Calculated properties

MS-B86bl run on In4As3Sb (space group P-4m2) finished: volume = 30.6 Å³ per atom
GGA-PBEsol run on hcp Ag, (11-20)-plane biaxial strain: -1% finished: volume = 16.5 Å³ per atom [measured: unstrained Ag (P63/mmc): volume 17.81 Å³/atom (diffraction)]
GGA-PBEsol run on LaHfIr2 (space group P4/mmm) finished: volume = 19.3 Å³ per atom
rVV10 run on AsSeCl (space group P3m1), at 3 GPa finished: volume = 23.0 Å³ per atom
GGA-PBEsol run on CuAl (space group P4/mmm) finished: volume = 13.0 Å³ per atom [measured: CuAl (C2/m): volume 14.03 Å³/atom (diffraction)]
GGA-PBEsol run on Cs2LaBiSe4 (space group P2/m) finished: volume = 34.0 Å³ per atom
HSE run on SnGe6C (space group P3m1), uniaxially strained by +0.75% along [0001] finished: volume = 21.6 Å³ per atom
TM run on BaMgPt2In (space group I-4m2) finished: volume = 22.9 Å³ per atom
MACE-MPA-0 (machine-learned potential) run on LuNbAl4 (space group F-43m) finished: volume = 17.5 Å³ per atom
r²SCAN run on MgAg3 (space group I4/mmm) finished: volume = 17.4 Å³ per atom [measured: MgAg3 (Pm-3m): volume 17.34 Å³/atom (diffraction)]
optB88-vdW run on TaVMo2 (space group C2/m) finished: volume = 15.8 Å³ per atom
optB88-vdW run on ZnCN2 (space group I-42d) finished: volume = 13.4 Å³ per atom [measured: volume 13.16 Å³/atom (293 K, diffraction)]
PET-OMAD-S (machine-learned potential) run on Y2C (space group P-3m1) finished: volume = 22.7 Å³ per atom [measured: Y2C (R-3m): volume 22.71 Å³/atom (diffraction)]
GGA-PBEsol run on K2ThCu2S4 (space group C2/m), (100)-plane biaxial strain: +0.5% finished: volume = 22.5 Å³ per atom
HSE run on KZn2BO3Cl2 (space group R32), (0001)-plane biaxial strain: +0.75% finished: volume = 21.3 Å³ per atom
r²SCAN run on Ba2Mg2SeS3 (space group Pmm2), uniaxially strained by +2% along [001] finished: volume = 26.6 Å³ per atom